First-principles data

UPb$_{2}$Tl$_{2}$S$_{6}$ in C2/m
functional: HSE
calculated smallest direct band-gap energy E$_{g}$,dir: 2.18 eV
calculated band-gap energy (incl. SOC): 1.86 eV
calculated minimum vertical band gap in the presence of SOC: 1.90 eV

Ga$_{3}$Na$_{4}$Ge$_{3}$O$_{12}$Cl sodalite
functional: HSE
calculated smallest direct band-gap energy E$_{g}$,dir: 5.46 eV
calculated band-gap energy (incl. SOC): 5.45 eV

BiAgCs$_{2}$Br$_{6}$ in Fm$\bar{3}$m
functional: HSE
calculated smallest direct band-gap energy E$_{g}$,dir: 3.20 eV
calculated band-gap energy (incl. SOC): 1.75 eV
calculated minimum vertical band gap in the presence of SOC: 2.37 eV
expt.: band gap = 2.19 eV (elpasolite (double perovskite), powder, indirect); BiAgCs2Br6 (Fm-3m): smallest direct gap = 2.5 eV (film, optical absorption)

SiS$_{2}$ in P2$_{1}$/c
functional: GW (G0W0@r2SCAN)
calculated smallest direct band-gap energy E$_{g}$,dir: 5.10 eV
Z$_{VBM}$: 0.78
quasiparticle renormalization factor Z at the CBM: 0.81

NpLi$_{2}$NaS$_{4}$ in I$\bar{4}$m2
functional: HSE
calculated smallest direct band-gap energy E$_{g}$,dir: 1.66 eV

Ba$_{6}$Si$_{2}$HBr$_{3}$ in C2/m
functional: HSE
calculated smallest direct band-gap energy E$_{g}$,dir: 0.61 eV
calculated band-gap energy (incl. SOC): 0.45 eV
calculated minimum vertical band gap in the presence of SOC: 0.61 eV

Pr$_{3}$NS$_{3}$ in Pnma
functional: HSE
remark: 4f levels left out
calculated smallest direct band-gap energy E$_{g}$,dir: 1.98 eV

In$_{2}$Ca$_{3}$N$_{4}$ in C2/c
functional: HSE
calculated smallest direct band-gap energy E$_{g}$,dir: 1.89 eV
calculated band-gap energy (incl. SOC): 1.89 eV

Na3CrTi2S6 in C2/m
functional: HSE
calculated smallest direct band-gap energy E$_{g}$,dir: 1.54 eV

CdCsAsO$_{4}$ in R$\bar{3}$
functional: r²SCAN
calculated smallest direct band-gap energy E$_{g}$,dir: 3.17 eV

Fe$_{2}$SrOS$_{2}$ in Pmmn
functional: HSE
calculated smallest direct band-gap energy E$_{g}$,dir: 2.52 eV

CeSr$_{2}$Rb$_{3}$O$_{6}$ in C2/m
functional: HSE
calculated smallest direct band-gap energy E$_{g}$,dir: 0.45 eV